* HgCN2 in P21/c, +2.4% uniaxial strain along [001], other dimensions held: SG4 calculated min. direct gap 2.260 eV
* NiAs-type BaO, (101̄0) plane strained biaxially by -2%: DFT-HSE06 calculated min. direct gap 3.734 eV [measured: unstrained BaO (NaCl type, Fm-3m): smallest direct gap 3.98 eV (single crystal, 2 K, direct gap at X point)]
* ZnAlBO₄ in I4̄, (001) plane strained biaxially by -1.6%: DFT-r2SCAN calculated min. direct gap 5.193 eV
* Pb₄ZnS₅ in I4, constrained to the Pb₄CdS₅ lattice: DD-PBE0 calculated min. direct gap 1.786 eV
* ordered Ga₀.₇₅Al₀.₂₅As in P3m1: DFT-r2SCAN calculated min. direct gap 1.098 eV [measured: Ga0.75Al0.25As (alloy, F-43m): band gap 1.81 eV (film, 300 K, direct, reflectivity)]
* TlGaSSe in C2/m: DD-r2SCANH calculated min. direct gap 1.473 eV
* InGaAl2P4 in P-42m: DFT-HSE06 calculated min. direct gap 2.340 eV
* CuIn₄AlTe₈ in P4̄2m: DFT-PBEsol calculated min. direct gap 0.350 eV
* InTe in P6̄m2: r2SCANh calculated min. direct gap 1.160 eV [measured: InTe (tetragonal TlSe-type, I4/mcm): band gap 0.4 eV (77 K, scanning tunnelling spectroscopy)]
* ordered Mg₀.₅Zn₀.₅O in Pmmn, under an applied pressure of 8 GPa: vdW-DF-C09 calculated min. direct gap 3.192 eV [measured: Mg0.5Zn0.5O (alloy, P63mc): band gap 4.5 eV (film)]
* KScHf₂O₆ in Imm2: revTPSS calculated min. direct gap 4.207 eV
* PbLa₂TiO₆ in R3̄: DFT-r2SCAN calculated min. direct gap 2.453 eV
* ZnMg₃S₃Se in R3m: DFT-HSE06 calculated min. direct gap 3.331 eV
* Sn₂OBr₂ in C2/m: M08-HX calculated min. direct gap 5.244 eV
* Ge5SSeTe3 in Cm, -1% biaxial strain in the (001) plane: DFT-HSE06 calculated min. direct gap 0.976 eV, strain energy 0.971 meV/atom, average in-plane stress (tensile positive) -0.618 GPa
* MgHg₅SSe₅ in Cm: DFT-HSE06 calculated min. direct gap 0.712 eV
* ordered AlP₀.₇₅As₀.₂₅ in P4̄m2, +1.6% axial strain along [100] at fixed cross-section: DFT (LDA) calculated min. direct gap 1.324 eV
* Sr3Sc2O5Se in P4/mmm, on the lattice of Sr3Sc2O5Te: DFT-HSE06 calculated min. direct gap 3.908 eV
* ScGaAlN₃ in Imm2, uniaxial strain ε = +1.5% along [010]: revPBE0 calculated min. direct gap 4.157 eV
* CaHgAsCl in R3̄m: r2SCAN+D3(BJ) calculated min. direct gap 0.226 eV
* SnSi3 in Cm, -1.5% biaxial strain in the (001) plane: DFT-HSE06 calculated min. direct gap 1.085 eV, strain energy 5.446 meV/atom, average in-plane stress (tensile positive) -2.539 GPa
* Al₅PAs₂Sb₂ in Imm2: DFT-HSE06 calculated min. direct gap 1.587 eV
* PdF₄ in Fdd2: HSE03 (remark: doubtful) calculated min. direct gap 2.794 eV
* Hf₂SnSe₆ in P3̄m1, (0001) plane strained biaxially by +0.5%: DFT (LDA) (remark: doubtful: the gap is so narrow that the bands may be crossed or inverted) calculated min. direct gap 0.871 eV
* CsRbSF6 in P3m1: DFT-HSE06 calculated min. direct gap 5.938 eV
* Sb4S4I3Cl in Cm, on the lattice of Sb4Se4I3Cl: evGW0@r2SCAN calculated min. direct gap 1.788 eV
* SrO2 in Cmcm, +0.75% uniaxial strain along [001]: DFT (LDA) calculated min. direct gap 2.711 eV
* BaBS3 in P1: mBEEF calculated min. direct gap 2.162 eV
* wolframite-type GaTaO₄ in P2/c, (001) plane strained biaxially by -2.4%: DFT-r2SCAN calculated min. direct gap 4.261 eV
* GeSnO₃ in R3̄: DFT-HSE06 calculated min. direct gap 3.767 eV
* In3AsS3 in Cm: DFT-HSE06 calculated min. direct gap 1.253 eV
* Ge₃Ga₃Sb₃SeS₂ in P31m, uniaxial strain ε = +1% along [112̄0]: OFR2 calculated min. direct gap 0.563 eV